Simulation summary

We ran HSE06@PBE on Ge2CO6 (space group C2) (+1.6% biaxial strain in the (001) plane) and found that its calculated smallest direct gap is 5.698 eV.
When M'-YTaO4 (space group P2/c) is calculated with PBE0, the calculated smallest direct gap is 6.788 eV. In experiments on YTaO4 (C2/c), the optical gap is 5.0 eV (single crystal, absorption edge from Tauc plots of polarized transmittance).